Simulation summary

1. rocksalt InTe, +1% biaxial (001) strain at constant perpendicular cell length: r2SCAN density of states within about 0.2 eV of the Fermi level 0.482 states/eV per atom, energy relative to the unstrained cell 1.880 meV/atom, mean in-plane stress, positive in tension 0.924 GPa
2. IrCoAl2 (P4/mmm): SevenNet-0 (machine-learned potential) volume 12.7 Å³ per atom
3. Sn3S4Se2 (P3m1): SCAN mean electron mass 0.36 electron masses
4. ordered Ge₀.₅Sn₀.₅O (P4/nmm): rev-vdW-DF2 mean electron mass 0.29 electron masses
5. SnZrPb₂O₆ (Fm3̄m): MACE-MPA-0 (machine-learned potential) lowest optical phonon at the zone centre (negative if imaginary) -166.4 cm⁻¹
6. ZrPI (P3m1): vdW-DF2 shear modulus (Hill average) 14.28 GPa, Young's modulus (Hill average) 36.17 GPa, elastic constant C11 81.17 GPa, elastic constant C12 21.78 GPa, elastic constant C13 7.44 GPa
7. ordered Ga₀.₅Al₀.₅P (R3m), +3.6% [0001]/[11̄00] shear strain: GFN1-xTB (tight binding) energy relative to the unstrained cell 2.779 meV/atom, shear stress 1.065 GPa
8. V₂HgCdO₇ (C2): r²SCANh theoretical smallest direct gap 3.474 eV
9. ordered GaP₀.₅Sb₀.₅ (P4̄m2), +1.5% equibiaxial strain in (001): GW (G₀W₀@PBE) theoretical band gap 0.58 eV
10. ordered Ga₀.₅Al₀.₅N (R3m), at a pressure of 0.5 GPa: PBE lowest optical phonon at the zone centre (negative if imaginary) 176.7 cm⁻¹, mean electronic relative permittivity 5.215, long-wavelength refractive index (mean over directions) 2.284, birefringence (extraordinary less ordinary index) -0.002 [measured: Ga0.5Al0.5N (alloy, P63mc): electronic permittivity = 4.4 (film, in the basal plane, infrared ellipsometry)]
11. AlInPSb (Pmm2), +1.5% equibiaxial strain in (010): WC theoretical band gap 0.24 eV
12. WPt3 (I4/mmm), -1.5% biaxial strain in the (001) plane: PET-OMat-S (machine-learned potential) energy relative to the unstrained cell 8.251 meV/atom, mean in-plane stress, positive in tension -5.803 GPa